DFT results

Task: estimate the mBEEF result for monoclinic Sb6S4Te5 [Cm, #8] (remark: doubtful: the result may have an error that comes from the set-up or the analysis).
Answer: directional harmonic mean hole mass ⟨1/m_h*⟩⁻¹ 0.250 m0

Q: What does GGA-PBEsol give for a (11-20) slab of trigonal SnHgSe [P3m1, #156] (film 4.1 angstroms in thickness)?
A: The electron affinity χ is 3.9 eV.

Q: What does GW (G0W0 from r2SCAN) give for K2Pt [Fm-3m]?
A: The calculated minimum vertical band gap is 2.170 eV.

Task: estimate the rev-vdW-DF2 result for tetragonal ordered V2Se0.75S0.25 [I4mm, #107].
Answer: volume 15 A^3/atom

Q: What does HSE give for rhombohedral Au4ScMg2Sr [R-3m, #166]?
A: The density of electronic states g(E) within roughly 0.4 eV on either side of the Fermi level is 0.428 states/eV per atom.

Q: What does r2SCAN+D3(BJ)-ATM give for a (110) slab of cubic AlMo [Fd-3m, #227] (film 6.5 angstroms in thickness)?
A: The γ_surf is 2.5 J/m2.

Task: estimate the WC result for the (100) surface of SrMgIn3 [I-4m2] (7.0 Å film) (remark: doubtful).
Answer: density of electronic states g(E) within roughly 0.2 eV on either side of the Fermi level 0.649 states/eV per atom

Q: What does r²SCAN give for a (10-11)-cut slab of GaIn2Sr4 (~14 Å thick, indexed on the ordered crystal's axes, outermost Sr replaced by Ca)?
A: The density of electronic states g(E) within roughly 0.2 eV on either side of the Fermi level is 0.941 states/eV per atom.

Q: What does HSE give for a (010) slab of monoclinic Sc3GeTe2 [C2/c, #15] (film 18.1 angstroms in thickness)?
A: The calculated energy gap is 0.0 eV.

Task: estimate the HSE12s result for a (010) slab of monoclinic Sn5GeSe6 [C2/m, #12] (film 12.5 angstroms in thickness).
Answer: ionization potential 4.8 eV

Task: estimate the r²SCAN result for I substituting for Se in NbMoS3Se [P1] (1 in 6) (remark: doubtful: it includes the strain energy of another functional's geometry).
Answer: substitutional energy 0.1 eV

Q: What does AM05 give for Cd substituting for In in Zn2InAl3O8 [R-3m] (1 in 4)?
A: The total magnetization of the cell is 0.998 μ_B and the largest single-site spin moment (m_max) is 0.109 μ_B.

Task: estimate the HSE result for a (100) slab of tetragonal NbTa2Ge2 [P4/mbm, #127] (film 10.2 angstroms in thickness).
Answer: WF 4.5 eV

Task: estimate the r2SCAN+SOC result for a (001) slab of monoclinic Pd5Se2 [C2/c, #15] (film 13.6 angstroms in thickness).
Answer: WF 5.0 eV

Q: What does HISS give for LiCu3TiTe4 [P-43m]?
A: The calculated largest E_g near the Fermi energy is 1.901 eV and the calculated electronic gap between occupied and empty levels is 1.901 eV.
When it is measured, the band gap is 1.34 eV (powder, diffuse reflectance).

Q: What does r²SCAN give for a (010) slab of monoclinic ZnLiNaSe2 [C2/m, #12] (film 8.1 angstroms in thickness)?
A: The γ_surf is 0.5 J/m2.